{"compound": "PtTeF₂", "space_group": "P2₁/m", "method": "rVV10", "bulk modulus B [GPa]": 55}
{"compound": "Fe₃Zn", "space_group": "Pm3̄m", "method": "RPA@PBEsol", "remark": "doubtful: it includes the strain energy of another functional's geometry", "E_f [eV atom⁻¹]": 0.0}
{"compound": "Nb₂C", "space_group": "P3̄1m", "system": "in the W₂C lattice", "method": "r2SCAN", "intrinsic resistivity at 300 K [μΩ-cm]": 27, "lab value": "unstrained Nb2C (hcp, P63/mmc): resistivity = 65 μΩ cm (298 K)"}
{"compound": "Na₂HgSiS₄", "space_group": "I4̄2m", "method": "PBEsol", "directionally averaged hole effective mass (harmonic mean) [m_0]": 1.268, "elastic stiffness c11 [GPa]": 49.76, "elastic stiffness c12 [GPa]": 39.68, "elastic stiffness c13 [GPa]": 29.24, "elastic stiffness c33 [GPa]": 65.15}
{"compound": "Ti5Rh", "space_group": "P4/mmm", "method": "PET-OMAD-S (machine-learned potential)", "E_f [eV atom⁻¹]": -0.3}
{"compound": "InAl₂P₂N", "space_group": "I4̄m2", "method": "PET-OMat-S (machine-learned potential)", "lowest optical phonon frequency at Γ (imaginary shown as negative) [cm-1]": 81.42}
{"compound": "stannite-type Cu₂ZnSnS₄", "system": "[100] axis strained uniaxially by +2.25%", "method": "PBEsol", "volume [Å³/atom]": 19, "lab value": "unstrained Cu2ZnSnS4 (I-4): volume = 20.02 Å³/atom (293 K, diffraction)"}
{"compound": "SrB2PtO6", "space_group": "R-3", "system": "+3% biaxial strain in the (11-20) plane", "method": "mTASK", "calculated bandgap energy [eV]": 2.9}
{"compound": "GaN", "space_group": "R3m", "system": "in the AlN lattice", "method": "HSE06", "calculated bandgap energy [eV]": 3.8, "lab value": "unstrained GaN (hexagonal, P63mc): band gap = 3.45 eV"}
{"compound": "ZrNiCu₄", "space_group": "F4̄3m", "method": "PET-OMat-S (machine-learned potential)", "volume [Å³/atom]": 13}
{"compound": "RhPb₂", "space_group": "I4/mcm", "system": "in the RhSn₂ lattice", "method": "r2SCAN", "remark": "without LO-TO splitting", "maximum zone-center phonon frequency (no LO-TO splitting) [cm-1]": 227}
{"compound": "NaCuSe", "space_group": "Cmcm", "system": "at 8 GPa", "method": "PBEsol", "remark": "doubtful: two programs disagree under PBEsol", "lowest optical phonon frequency at Γ (imaginary shown as negative) [cm-1]": 46.60}
{"compound": "ZrTa₂Ru", "space_group": "P4mm", "method": "rev-vdW-DF2", "density of states within about 0.2 eV of the Fermi energy [states/eV per atom]": 0.723, "Fermi velocity averaged over the Fermi surface [10⁵ m/s]": 5.047}
{"compound": "La₅Ag", "space_group": "P4/mmm", "system": "biaxial ε_∥ = +1%, (110) plane", "method": "MS-B86bl", "density of states within about 0.2 eV of the Fermi energy [states/eV per atom]": 1.508, "strain energy per atom [meV/atom]": 0.632, "average in-plane stress (σ_xx + σ_yy)/2 (tensile > 0) [GPa]": 0.336}
{"compound": "Mg2CdZnS4", "space_group": "R3m", "method": "PBEsol+D3(BJ)", "electron effective mass m* [m_0]": 0.19}
{"compound": "CuS", "space_group": "F4̄3m", "method": "HSE06", "volume [Å³/atom]": 17, "lab value": "CuS (P63/mmc): volume = 16.96 Å³/atom (295 K, diffraction)"}
{"compound": "HfPt₂Se₅Te", "space_group": "P3m1", "system": "-2.4% biaxial strain in (0001), no Poisson relaxation", "method": "rVV10", "density of states within about 0.2 eV of the Fermi energy [states/eV per atom]": 0.164, "strain energy per atom [meV/atom]": 15.07, "average in-plane stress (σ_xx + σ_yy)/2 (tensile > 0) [GPa]": -4.320}
{"compound": "BaCdAl", "space_group": "I4/mmm", "method": "PET-OMAD-S (machine-learned potential)", "remark": "without LO-TO splitting", "maximum zone-center phonon frequency (no LO-TO splitting) [cm-1]": 228}
{"compound": "NaICl₂", "space_group": "P6₃/mmc", "method": "SCAN+rVV10", "directionally averaged hole effective mass (harmonic mean) [m_0]": 1.326}
{"compound": "LuTiSbO₆", "space_group": "P312", "method": "PBEsol", "bulk modulus B [GPa]": 163}
{"compound": "Sc3Ni2Zn", "space_group": "P4/mmm", "method": "BLYP", "E_f [eV atom⁻¹]": -0.5}
{"compound": "Au", "space_group": "Fm3̄m", "system": "[111] axis strained uniaxially by -0.75%", "method": "LDA", "density of states within about 0.2 eV of the Fermi energy [states/eV per atom]": 0.292, "Fermi velocity averaged over the Fermi surface [10⁵ m/s]": 13.19, "polarization-averaged intraband plasma energy [eV]": 8.818, "Drude plasma frequency for light polarized in the basal plane [eV]": 8.821, "c-axis unscreened plasma energy [eV]": 8.811, "⟨ρλ⟩ (orientational average) [10⁻¹⁶ Ω m²]": 8.473, "lab value": "unstrained Au (Fm-3m): plasma energy = 9.1 eV (Drude model parameter), plasma energy = 9.01 eV (unscreened Drude value), plasma energy = 8.7 eV"}
{"compound": "InSe", "space_group": "I4/mmm", "method": "r²SCAN+D4", "density of states within about 0.2 eV of the Fermi energy [states/eV per atom]": 0.057, "ΔE relative to R3m [meV/atom]": 54.92}
{"compound": "ZnHOF", "space_group": "Pmn2₁", "method": "r2SCAN", "ΔE relative to R3m [meV/atom]": -8.63}